Computed values

DD-r2SCANH gives a cobalt-on-copper substitution in stannite ZnCu2GeS4 (1/10 substitution) (remark: doubtful) a calculated largest gap near EF of 0.878 eV. Experimentally, undoped ZnCu2GeS4 (stannite, I-42m) has a band gap of 2.25 eV (300 K, direct). HSE06 predicts that a neutral arsenic vacancy (site 3 of 5) in Ga4BAs5 (R3m) (supercell size: 70 atoms) has a calculated largest gap near EF of 0.481 eV, a total magnetic moment per cell of 1 Bohr magnetons and a maximum atom-resolved spin moment of 0.183 Bohr magnetons. HSEsol gives NbBiMnO5 (P1) a calculated largest gap near EF of 3.802 eV, a calculated energy separation between the highest filled and lowest empty states of 3.802 eV and a maximum atom-resolved spin moment of 4.376 Bohr magnetons. HSE06 gives a selenium-on-sulfur substitution (site 1 of 3) in wurtz-stannite CdCu2SiS4 (1/16 substitution) a calculated largest gap near EF of 2.287 eV and a calculated energy separation between the highest filled and lowest empty states of 2.287 eV. Experiment gives undoped CdCu2SiS4 (wurtz-stannite, Pmn21) a band gap of 2.45 eV (300 K, indirect). LDA+U gives a sheet of VPtSe4 a calculated largest gap near EF of 0.445 eV and a calculated energy separation between the highest filled and lowest empty states of 0.445 eV. r2SCAN predicts that beta-BeO has a calculated largest gap near EF of 8.050 eV and a calculated energy separation between the highest filled and lowest empty states of 8.050 eV. When BeO (wurtzite, P63mc) is measured, the band gap is 10.6 eV. HSE06 predicts that Ca2SrN2 (P-3m1) has a calculated largest gap near EF of 2.614 eV and a calculated energy separation between the highest filled and lowest empty states of 2.614 eV. HSE06 predicts that Ir substituting for Si (4-fold site) in BaSi4O9 (P-6c2) (1 in 8) has a calculated largest gap near EF of 2.396 eV, a calculated energy separation between the highest filled and lowest empty states of 2.396 eV, a total magnetic moment per cell of 1 Bohr magnetons and a maximum atom-resolved spin moment of 0.436 Bohr magnetons. r2SCAN gives GaScN2 (P3m1) a calculated largest gap near EF of 2.559 eV and a calculated energy separation between the highest filled and lowest empty states of 2.559 eV. N12 gives Sb substituting for S (site 2 of 3) in Ag3PS4 (Pmn21) (1 in 16) a calculated largest gap near EF of 0.825 eV and a calculated energy separation between the highest filled and lowest empty states of 0.000 eV. When undoped Ag3PS4 (Pmn21) is measured, the optical gap is 2.43 eV (at room temperature, by diffuse reflectance). r2SCAN gives I substituting for Cl in CaYO2Cl (C2/m) (1 in 6) a calculated largest gap near EF of 4.709 eV and a calculated energy separation between the highest filled and lowest empty states of 4.709 eV. M06-2X gives the neutral sulfur self-interstitial in TiHfS4 (P21/m) (supercell size: 36 atoms) a calculated largest gap near EF of 3.728 eV and a calculated energy separation between the highest filled and lowest empty states of 3.728 eV. HSE06 gives PbPoMnO6 (P312) a calculated largest gap near EF of 1.054 eV, a calculated energy separation between the highest filled and lowest empty states of 1.054 eV and a maximum atom-resolved spin moment of 2.938 Bohr magnetons. HSE06+D3 predicts that an arsenic-on-sulfur substitution (2-fold site) in orthorhombic Sb2S3 (1/24 substitution) has a calculated largest gap near EF of 0.887 eV, a calculated energy separation between the highest filled and lowest empty states of 0.887 eV, a total magnetic moment per cell of 1 Bohr magnetons and a maximum atom-resolved spin moment of 0.353 Bohr magnetons. Experiment gives undoped Sb2S3 (orthorhombic, Pnma) a band gap of 1.72 eV (298 K, direct). HSE06 gives orthorhombic BaSi2 (Pnma) a calculated largest gap near EF of 1.273 eV and a calculated energy separation between the highest filled and lowest empty states of 1.273 eV. Experiment gives BaSi2 (Pnma) a band gap of 1.3 eV (orthorhombic BaSi2 type, 300 K, indirect). HSE06 gives a neutral S vacancy (next to 4 Pb and 2 Sn) in PbCdSn2S4 (Pm) (32-atom cell) (remark: doubtful) a calculated largest gap near EF of 0.222 eV. DD-r2SCANH gives ZnHgCd4S6 (P3m1) a calculated largest gap near EF of 2.085 eV and a calculated energy separation between the highest filled and lowest empty states of 2.085 eV. r2SCANh predicts that orthorhombic MgSiN2 (Pna21) has a calculated largest gap near EF of 5.565 eV and a calculated energy separation between the highest filled and lowest empty states of 5.565 eV. In the lab, it shows a band gap of 5.6 eV (X-ray emission and absorption). HSE06 gives a gallium-on-zinc substitution in ZnTl2MgF6 (Fm-3m) (1/4 substitution) a calculated largest gap near EF of 4.877 eV and a calculated energy separation between the highest filled and lowest empty states of 0.000 eV. r2SCAN gives a neutral cadmium vacancy (site 1 of 3) in ZnCd3S4 (R3m) (supercell size: 32 atoms) (remark: doubtful: the moment doesn't fit the electron count, so bands are partly filled on this k-mesh) a calculated largest gap near EF of 1.519 eV and a calculated energy separation between the highest filled and lowest empty states of 0.000 eV. PBEsol gives a neutral O vacancy (site 1 of 3) in AgInSe2O8 (C2/m) (36-atom cell) a calculated largest gap near EF of 0.816 eV and a calculated energy separation between the highest filled and lowest empty states of 0.816 eV. ωB97X predicts that Fr3Cu3As2 (R-3m) has a calculated largest gap near EF of 6.143 eV and a calculated energy separation between the highest filled and lowest empty states of 6.143 eV. HSE06 predicts that a neutral In-on-Ga antisite (site 1 of 2) in InGaBAs3 (P1) (24-atom cell) has a calculated largest gap near EF of 0.623 eV and a calculated energy separation between the highest filled and lowest empty states of 0.623 eV. PBEsol predicts that a germanium-on-nickel substitution (site 3 of 3) in Ni5Ba6O15 (R32) (1/5 substitution) (remark: doubtful) has a calculated largest gap near EF of 0.366 eV.